First-principles data

At the r2SCAN level, gallium replacing germanium (Ga_Ge) (site 2 of 2) in Zr3Ge3N8 (C2) (site fraction 1/6) shows a substitution energy of 0.46 eV.

At the PET-MAD-S 1.6 (machine-learned potential) level, arsenic replacing phosphorus (As_P) (site 4 of 4) in Ga3P2Sb (P3m1) (site fraction 1/12) shows a substitution energy of 0.09 eV.

At the PBE+D3(BJ) level, a neutral magnesium-site vacancy (V_Mg) (site 3 of 3) in ordered MgSn0.25Si0.75N2 (C2) (32-atom host supercell) shows a total spin magnetic moment of the cell of 2 μB and a largest single-site spin moment (m_max) of 0.493 μB.

According to HSE06, a neutral Sn vacancy (site 2 of 2) in SnSiC2 (P3m1) (32-atom cell) (remark: doubtful: the moment doesn't fit the electron count, so bands are partly filled on this k-mesh) has a calculated width of the largest electronic gap close to EF of 0.413 eV, a calculated energy gap between occupied and unoccupied states of 0.000 eV, a total spin magnetic moment of the cell of 1.5 μB and a largest single-site spin moment (m_max) of 0.365 μB.

At the r2SCAN level, an atomically thin sheet of lead selenide (PbSe) shows an electron affinity of 2.95 eV.

According to r2SCAN, a neutral selenium-site vacancy (V_Se) in a sheet of WSeTe (36-atom supercell, elemental reference states) has a defect formation energy of 3.31 eV.

According to PBEsol, the (100) surface of TiO2(B) (C2/m) (17.3 Å film) has an electron affinity of 4.78 eV. Experiment gives TiO2 (rutile, P42/mnm) an electron affinity of 3.9 eV (approximate).

At the r2SCAN level, the (010) Ga3AlN3P surface (Cm) (8.3 Å thick film) shows an electron affinity of 3.62 eV.

According to PBE, the (001) surface of baddeleyite (zirconia) (5.2 Å thick film) has an E_vac − E_VBM of 7.08 eV.

According to PBE, CuGaPCl (R3m) has a ΔHf of -0.43 eV per atom.

At the PBE level, the (11-20) surface of eta-Hf3N2 (R-3m) (11.3 Å film) shows a surface energy γ of 2.40 J/m^2.

According to PBE, a neutral germanium antisite on the manganese site (Ge_Mn) in MnFe2Ge (R-3m) (32-atom host supercell) (remark: doubtful) has a mean outward relaxation of the nearest neighbours around the defect of -0.033 Å and a maximum atomic displacement in the host lattice of 0.068 Å.

According to PBE, a neutral silicon antisite on the germanium site (Si_Ge) in ordered Ge1.5Si1.5N4 (P-6) (28-atom host supercell) has a mean outward relaxation of the nearest neighbours around the defect of -0.087 Å and a maximum atomic displacement in the host lattice of 0.095 Å.

According to PBE, the (11-20) TiSiC2 surface (P3m1) (4.9 Å thick film) has a calculated bandgap energy of 0.43 eV.

According to LDA, a sheet of BVCGe (R3m) (2 layers) has a N(E) within ~0.2 eV of EF of 0.499 states/eV per atom.

According to PBEsol, Nb2W (Fmmm) has a mean atomic volume of 16.8 Å^3/atom.

At the PBEsol level, the (100) orthorhombic zinc silicon nitride surface (10.5 Å thick film) shows an electron affinity of 3.56 eV.

According to HSE06@PBE, Sb4Se3Te3 (Pm) (remark: doubtful: the step to a band edge, which was taken from another method's bands, may not hold here) has a calculated bandgap energy of 0.23 eV. In experiments on Sb2Se1.5Te1.5 (alloy), the optical gap is 0.09 eV (optical properties).

According to PBEsol, zinc replacing copper (Zn_Cu) in copper diphosphide (CuP2) (P21/c) (site fraction 1/8) has an a-axis lattice constant of 5.771 Å, a lattice parameter b of 4.794 Å, a cell parameter along the c axis of 7.418 Å, a mean dopant–neighbour distance over the 5 closest atoms of 2.419 Å and a change in average atomic volume of 1.131 %.

At the SevenNet-l3i5 (machine-learned potential) level, a neutral F vacancy (site 2 of 5) in Sr3CaHF7 (Amm2) (24-atom cell, from the pure elements) shows a defect formation energy of 6.33 eV.

At the PBE level, the (0001) surface of hexagonal Na3P (P63/mmc) (4.4 Å film) shows an electron affinity of 2.14 eV.

According to PBEsol, a neutral boron-site vacancy (V_B) in titanium monoboride (TiB) (Pnma) (in the boron-rich limit, using a cell of 32 atoms) has a defect formation energy of 3.52 eV.

At the SevenNet-0+D3(BJ) (machine-learned potential) level, a neutral Sc vacancy (site 2 of 2) in YSc2AlN4 (R3m) (32-atom cell, from the pure elements) shows a defect formation energy of 8.76 eV.

According to PBE, Br substituting for S (5-fold site) in a sheet of Sb4S3Te3 (1 in 6) has an a-axis lattice constant of 4.246 Å, a lattice parameter b of 7.451 Å, an out-of-plane distance between the outermost atoms of 7.303 Å, a mean dopant–neighbour distance over the 5 closest atoms of 3.183 Å and a relative change in area per atom of 5.950 %.

According to LDA, the (110) cubic potassium hexafluorosilicate surface (Fm-3m) (8.6 Å thick film) has an electron affinity of 1.83 eV.

At the r2SCAN level, LaIn6 (P4/nbm) (remark: doubtful: it includes the strain energy of another functional's geometry) shows a ΔHf of -0.35 eV per atom.

According to Stillinger-Weber (force field), Hg2SSe (P63mc) has a mean atomic volume of 26.6 Å^3/atom.

According to PBEsol, a (110)-oriented film of indium (In) (approximately 13 Å thick) has a N(E) within ~0.2 eV of EF of 0.566 states/eV per atom.

According to HSE06@PBE, the (110) surface of KInS2 (I-42d) (7.6 Å film) has an E_vac − E_VBM of 5.78 eV.

At the r2SCAN+D3(BJ)-ATM level, iodine replacing tellurium (I_Te) in ordered HfS0.5SeTe0.5 (P3m1) (site fraction 1/4) (remark: doubtful) shows a N(E) within ~0.4 eV of EF of 0.194 states/eV per atom.

According to PBEsol, a neutral O interstitial in C15 Laves phase BaPd2 (Fd-3m) (24-atom cell) has a N(E) within ~0.4 eV of EF of 0.357 states/eV per atom.

According to PBE0@PBE, alpha-quartz SiO2 (P3221) has a calculated lowest direct bandgap of 8.870 eV. Experiment gives SiO2 (P42/mnm) an optical gap of 8.75 eV (single crystal, 290 K, optical absorption threshold).